Computed values

Task: estimate the r2SCAN+rVV10 result for YPaO$_4$ (I4$_1$/amd).
Answer: computed band gap 3.24 eV

Q: What does PBE force theorem, mean field give for ordered TiCo$_2$Sn$_{0.5}$Si$_{0.5}$ (R$\bar{3}$m) (transition: Curie)?
A: The MFA Curie temperature from force-theorem J$_{ij}$ is 503 K.

Q: What does r2SCAN+rVV10 give for rhombohedral Li2HgSc2Te5 (R3m)?
A: The V/N is 27.3 A^3/atom.

Task: estimate the r2SCAN with independent particles and G0W0's gap, at 589 nm result for CsPH$_2$ (P2$_1$/m) (gap: G0W0, wavelength: 589, thickness: 500).
Answer: sub-direct-gap refractive index n(589 nm) 1.70 and birefringence Δn at 589 nm for a photon energy below the direct gap 0.084

Q: What does r2SCAN+rVV10 give for TlAuS$_3$ (C2/c)?
A: The magnetization M is 0.00 μB per atom.

Task: estimate the PBE+U result for RbCrCl3 (P3121).
Answer: max. atomic moment 3.47 Bohr magnetons, saturation magnetization 0.35 T and ferromagnetic stabilization energy relative to the lowest competing magnetic order 37 meV per magnetic atom

Task: estimate the RPBE against the same structure result for LuAuGe (F$\bar{4}$3m) (compare: structure).
Answer: RPBE energy relative to the lower-energy structure reported for its trial 44 meV per atom

Q: What does HSEsol give for caesium lead bromide (R$\bar{3}$)?
A: The magnetization M is 0.00 μB per atom.

Q: What does GGA-PBE give for beta′-NdMg$_7$ (Pmmn)?
A: The E$_{form}$ is -0.06 eV atom⁻¹.

Task: estimate the r²SCAN result for Be$_2$(BO$_3$)Br (R$\bar{3}$c).
Answer: shear modulus 42 GPa and E-modulus 109 GPa

Q: What does r²SCAN give for Na$_3$La$_3$Sn$_2$Ge (Pmc2$_1$)?
A: The E$_{form}$ is -0.60 eV atom⁻¹.

Q: What does HSE give for Ba4Cu3SnO9 (Pm-3n)?
A: The computed direct band gap is 2.76 eV.

Q: What does GGA-PBE give for Ag$_3$NiTeF$_3$ (P6$_3$22)?
A: The E$_{form}$ is -0.86 eV atom⁻¹.

Q: What does vdW-DF3-opt2 give for Na$_3$AlAs$_2$ (Ibam)?
A: The V/N is 23.9 A^3/atom.

Task: estimate the the Hubbard-I limit (on PBEsol, with multiplets scaled to measurement) result for Li3EuMoN4 (P-43m).
Answer: charge transfer energy Δ$_{CT}$ from the occupied bands to the 4f shell 1.3 eV and mean lanthanide oxidation state in the Hubbard-I limit 3

Q: What does r²SCAN give for sylvanite (AgAuTe$_4$)?
A: The exothermicity of the O$_2$ uptake reaction is 3.18 eV per molecule and the first-step O$_2$ uptake by mass is 9.8 %.

Task: estimate the r2SCAN+rVV10 result for MgAl$_2$Ge$_2$N$_4$ (P$\bar{3}$m1).
Answer: theoretical density 4.23 g/cm³ and cohesive energy per atom 4.86 eV atom⁻¹

Task: estimate the r2SCAN+rVV10 result for CaNiGa$_2$ (Cmcm).
Answer: magnetization M 0.00 μB per atom

Task: estimate the r²SCAN result for LaPtAs (P$\bar{6}$m2).
Answer: magnetization M 0.00 μB per atom

Task: estimate the GGA-PBE result for GdIr$_2$Sn (Fm$\bar{3}$m).
Answer: magnetization M 1.57 μB per atom

Q: What does r²SCAN give for NiSiP$_2$ (P$\bar{4}$m2)?
A: The shear modulus is 47 GPa and the E-modulus is 124 GPa.

Q: What does r²SCAN give for Li$_2$EuYbSb$_2$ (Pmn2$_1$)?
A: The theoretical density is 6.47 g/cm³, the E$_{compound}$ − E$_{competing}$ phases is 7 meV per atom, the cohesive energy per atom is 3.15 eV atom⁻¹ and the N(E$_F$) is 0.24 per eV per atom.

Q: What does r²SCAN give for Li$_2$CaSnS$_4$ (I$\bar{4}$2m)?
A: The V/N is 21.6 A^3/atom.

Task: estimate the GGA-PBEsol result for RbPaSe$_3$ (Pm$\bar{3}$m).
Answer: E$_{form}$ -1.33 eV atom⁻¹

Task: estimate the r²SCAN result for Fe$_4$CoNiAs$_6$ (P2$_1$/m).
Answer: theoretical density 7.85 g/cm³, E$_{compound}$ − E$_{competing}$ phases 59 meV per atom, cohesive energy per atom 3.90 eV atom⁻¹ and N(E$_F$) 0.33 per eV per atom

Q: What does r2SCAN with independent particles and HSE06's gap, where absorption reaches 1 per μm give for barium disulfate (P$\bar{1}$) (gap: HSE06, wavelength: 589, thickness: 500) (remark: by direct transitions alone, 0.92 eV above the indirect gap)?
A: The optical absorption edge taken at α = 1 μm⁻¹ is 8.32 eV.

Task: estimate the GW (G₀W₀@r2SCAN) result for α-osmium tetraphosphide (start: r²SCAN).
Answer: computed band gap 1.12 eV
Experiment gives OsP4 (P21/c) a band gap of 0.4 eV (r, CdP4 type, powder, 300 to 500 K, thermal gap, twice the resistivity activation energy, resistivity vs temperature).

Task: estimate the r2SCAN+U result for CdMn$_2$O$_3$ (Cmc2$_1$).
Answer: max. atomic moment 4.01 Bohr magnetons, saturation magnetization 0.00 T and ferromagnetic stabilization energy relative to the lowest competing magnetic order -75 meV per magnetic atom

Q: What does GGA-PBE give for MnCo$_2$ (Fd$\bar{3}$m)?
A: The magnetization M is 2.28 μB per atom.

Q: What does r2SCAN+rVV10 give for LiC$_6$Br (P$\bar{6}$m2)?
A: The E$_{form}$ is -0.39 eV atom⁻¹.

Q: What does HSE give for KScO2 (R-3m)?
A: The computed direct band gap is 5.89 eV.

Q: What does r²SCAN give for RbCoS$_2$ (I$\bar{4}$m2)?
A: The V/N is 23.1 A^3/atom.